Simulation summary

tetragonal AlBN2 (P-4m2), sheared by +2.4% between the [100] and [001] axes; LDA (remark: without LO-TO splitting); ω_max(Γ) 963 1/cm
FeSe (ferrous selenide), isolated sheet; LDA (remark: doubtful; without LO-TO splitting); ω_max(Γ) 359 1/cm
orthorhombic Be2HgSeTe2 (Imm2); PET-MAD-S 1.6+D3(BJ) (machine-learned potential) (remark: without LO-TO splitting); ω_max(Γ) 495 1/cm
GaN (gallium(III) nitride), (0001) biaxial strain, ε = +3.6%; PBE (remark: without LO-TO splitting); ω_max(Γ) 630 1/cm [experiment: unstrained GaN (P63mc): highest zone-centre phonon 692 cm⁻¹ (300 K, inelastic x-ray scattering)]
trigonal YbMg2SbBi (P3m1), -2.25% strain along [0001], no Poisson relaxation; PBE (remark: without LO-TO splitting); ω_max(Γ) 232 1/cm
wurtzite SiGe (P63mc), +1.2% biaxial strain in the (11-20) plane; PBEsol (remark: without LO-TO splitting); ω_max(Γ) 402 1/cm [experiment: Si0.5Ge0.5 (diamond-type random alloy, Fd-3m): highest zone-centre phonon 490 cm⁻¹ (film, 300 K, Raman scattering)]
monoclinic Zn3MgSe4 (Cm); PBE (remark: without LO-TO splitting); ω_max(Γ) 298 1/cm
tetragonal Cu2LiSbI6 (P4/m); PBE (remark: without LO-TO splitting); ω_max(Γ) 319 1/cm
Hf3S5Se, isolated sheet, +1.5% in-plane biaxial strain; rev-vdW-DF2 (remark: without LO-TO splitting); ω_max(Γ) 308 1/cm
CsCl-type RuSi (Pm-3m), -1% uniaxial strain along [110]; PET-MAD-S 1.6 (machine-learned potential) (remark: without LO-TO splitting); ω_max(Γ) 265 1/cm
wurtzite indium(III) antimonide; LDA (remark: without LO-TO splitting); ω_max(Γ) 186 1/cm [experiment: InSb (F-43m): highest zone-centre phonon 179.5 cm⁻¹ (300 K, THz-TDS and far-FTIR reflectivity)]
TaRe (Cmmm); PET-OMat-S (machine-learned potential) (remark: without LO-TO splitting); ω_max(Γ) 196 1/cm
cubic perovskite strontium zirconium oxide, under 6 GPa pressure; rigid-ion Morse (force field) (remark: without LO-TO splitting); ω_max(Γ) 936 1/cm
SnSi2Ge3 (Imm2), +0.5% uniaxial strain along [001]; r2SCAN (remark: without LO-TO splitting); ω_max(Γ) 404 1/cm
cubic AlAgCaLi (F-43m), under 7.5 GPa pressure; PBE (remark: without LO-TO splitting); ω_max(Γ) 359 1/cm
orthorhombic SnSi3O8 (Pmmm); MACE-MPA-0 (machine-learned potential) (remark: without LO-TO splitting); ω_max(Γ) 940 1/cm
rhombohedral KAsO2 (potassium arsenite) (R-3m); PBEsol (remark: without LO-TO splitting); ω_max(Γ) 439 1/cm
CoAg3 (R-3m); EAM (force field) (remark: without LO-TO splitting); ω_max(Γ) 226 1/cm
trigonal In3P2As (P3m1); PBE+D3 (remark: without LO-TO splitting); ω_max(Γ) 319 1/cm
hexagonal MoZrN2 (P-6m2); PET-MAD-S 1.6 (machine-learned potential) (remark: without LO-TO splitting); ω_max(Γ) 599 1/cm
tetragonal Zn2SSe (P-4m2), (001) biaxial strain, ε = +1%; PBE (remark: without LO-TO splitting); ω_max(Γ) 266 1/cm
cubic MoBaO3; PET-MAD-S 1.6 (machine-learned potential) (remark: without LO-TO splitting); ω_max(Γ) 514 1/cm
rutile stannic oxide (P42/mnm), (001) biaxial strain, ε = +1.2%; rigid-ion Morse (force field) (remark: without LO-TO splitting); ω_max(Γ) 830 1/cm [experiment: unstrained SnO2 (rutile, P42/mnm): highest zone-centre phonon 777 cm⁻¹ (single crystal, B2g mode)]
tetragonal InKTe2 (I4/mcm); PBEsol (remark: without LO-TO splitting); ω_max(Γ) 184 1/cm